We ran DFT (r2SCAN) on Mn3Ru (space group Immm, orthorhombic) (remark: metallic, and in good metals electrons carry most of the heat) and found that its bulk modulus divided by modulus of rigidity is 2.15, its speed of sound (longitudinal) is 5.12 km/s, its transverse wave speed c_T is 2.74 km/s, its mean sound speed is 3.06 km/s, its θ_D is 380 K and its theoretical minimum κ_L is 1.0 W/(m·K). When C2H6ClCuSe (space group P21/c, monoclinic) is calculated with r²SCAN+rVV10, the bulk modulus divided by modulus of rigidity is 2.10, the speed of sound (longitudinal) is 3.05 km/s, the transverse wave speed c_T is 1.65 km/s, the mean sound speed is 1.84 km/s, the θ_D is 242 K and the theoretical minimum κ_L is 0.69 W/(m·K). When Ba2PdPtGa6 (space group R-3m, rhombohedral) is calculated with DFT (r2SCAN) (remark: metallic, and in good metals electrons carry most of the heat), the bulk modulus divided by modulus of rigidity is 1.87, the speed of sound (longitudinal) is 4.14 km/s, the transverse wave speed c_T is 2.32 km/s, the mean sound speed is 2.58 km/s, the θ_D is 272 K and the theoretical minimum κ_L is 0.61 W/(m·K). We ran DFT (r2SCAN) on Ba4Ru3O10 (space group I4/mmm, tetragonal) (remark: metallic, and in good metals electrons carry most of the heat) and found that its bulk modulus divided by modulus of rigidity is 1.91, its speed of sound (longitudinal) is 5.89 km/s, its transverse wave speed c_T is 3.27 km/s, its mean sound speed is 3.64 km/s, its θ_D is 451 K and its theoretical minimum κ_L is 1.2 W/(m·K). As measured, Ba4Ru3O10 (Cmce) has a Debye temperature of 317 K (polycrystal, calorimetric, heat capacity). We ran r²SCAN+rVV10 on Ca6Sb3As (space group P21/c, monoclinic) and found that its bulk modulus divided by modulus of rigidity is 2.44, its speed of sound (longitudinal) is 4.02 km/s, its transverse wave speed c_T is 2.07 km/s, its mean sound speed is 2.32 km/s, its θ_D is 215 K and its theoretical minimum κ_L is 0.44 W/(m·K). When NiCuAu2 (space group Cmmm, orthorhombic) is calculated with DFT (r2SCAN) (remark: metallic, and in good metals electrons carry most of the heat), the bulk modulus divided by modulus of rigidity is 3.83, the speed of sound (longitudinal) is 3.87 km/s, the transverse wave speed c_T is 1.70 km/s, the mean sound speed is 1.92 km/s, the θ_D is 236 K and the theoretical minimum κ_L is 0.69 W/(m·K). When RhGe13Si17P (space group Pm) is calculated with DFT (r2SCAN) (remark: metallic, and in good metals electrons carry most of the heat), the bulk modulus divided by modulus of rigidity is 1.53, the speed of sound (longitudinal) is 6.54 km/s, the transverse wave speed c_T is 3.86 km/s, the mean sound speed is 4.28 km/s, the θ_D is 462 K and the theoretical minimum κ_L is 1.0 W/(m·K). When Au4Si (space group I-42m, tetragonal) is calculated with DFT (r2SCAN) (remark: metallic, and in good metals electrons carry most of the heat), the bulk modulus divided by modulus of rigidity is 4.55, the speed of sound (longitudinal) is 3.25 km/s, the transverse wave speed c_T is 1.34 km/s, the mean sound speed is 1.52 km/s, the θ_D is 172 K and the theoretical minimum κ_L is 0.48 W/(m·K). When As8Se3 (space group R-3m, rhombohedral) is calculated with r²SCAN+rVV10 (remark: metallic, and in good metals electrons carry most of the heat), the bulk modulus divided by modulus of rigidity is 1.63, the speed of sound (longitudinal) is 3.63 km/s, the transverse wave speed c_T is 2.11 km/s, the mean sound speed is 2.34 km/s, the θ_D is 246 K and the theoretical minimum κ_L is 0.55 W/(m·K). When YMg2Al9 (space group R-3m, rhombohedral) is calculated with DFT (r2SCAN) (remark: metallic, and in good metals electrons carry most of the heat), the bulk modulus divided by modulus of rigidity is 2.25, the speed of sound (longitudinal) is 6.52 km/s, the transverse wave speed c_T is 3.44 km/s, the mean sound speed is 3.85 km/s, the θ_D is 433 K and the theoretical minimum κ_L is 1.1 W/(m·K). We ran r²SCAN+rVV10 on C11H14ClNO2 (space group P21, monoclinic) and found that its bulk modulus divided by modulus of rigidity is 1.82, its speed of sound (longitudinal) is 3.85 km/s, its transverse wave speed c_T is 2.17 km/s, its mean sound speed is 2.41 km/s, its θ_D is 343 K and its theoretical minimum κ_L is 1.0 W/(m·K). We ran DFT (r2SCAN) on LiRuO2 (space group Pnnm, orthorhombic) (remark: metallic, and in good metals electrons carry most of the heat) and found that its bulk modulus divided by modulus of rigidity is 1.82, its speed of sound (longitudinal) is 7.41 km/s, its transverse wave speed c_T is 4.18 km/s, its mean sound speed is 4.65 km/s, its θ_D is 673 K and its theoretical minimum κ_L is 2.1 W/(m·K). When Mn4SiO4(TeO3)Cl2 (space group P21/m, monoclinic) is calculated with r²SCAN+U+rVV10, the bulk modulus divided by modulus of rigidity is 3.34, the speed of sound (longitudinal) is 4.75 km/s, the transverse wave speed c_T is 2.20 km/s, the mean sound speed is 2.48 km/s, the θ_D is 301 K and the theoretical minimum κ_L is 0.85 W/(m·K). When CoCr2GeO6 (space group R3) is calculated with r²SCAN+U, the bulk modulus divided by modulus of rigidity is 2.03, the speed of sound (longitudinal) is 8.07 km/s, the transverse wave speed c_T is 4.40 km/s, the mean sound speed is 4.91 km/s, the θ_D is 683 K and the theoretical minimum κ_L is 2.1 W/(m·K). We ran r²SCAN+rVV10 on Au2InAlTe4 (space group I-4) and found that its bulk modulus divided by modulus of rigidity is 3.15, its speed of sound (longitudinal) is 3.35 km/s, its transverse wave speed c_T is 1.58 km/s, its mean sound speed is 1.78 km/s, its θ_D is 169 K and its theoretical minimum κ_L is 0.37 W/(m·K). We ran DFT (r2SCAN) on NbRu2Au (space group P4/mmm, tetragonal) (remark: metallic, and in good metals electrons carry most of the heat) and found that its bulk modulus divided by modulus of rigidity is 1.80, its speed of sound (longitudinal) is 5.84 km/s, its transverse wave speed c_T is 3.30 km/s, its mean sound speed is 3.67 km/s, its θ_D is 442 K and its theoretical minimum κ_L is 1.1 W/(m·K).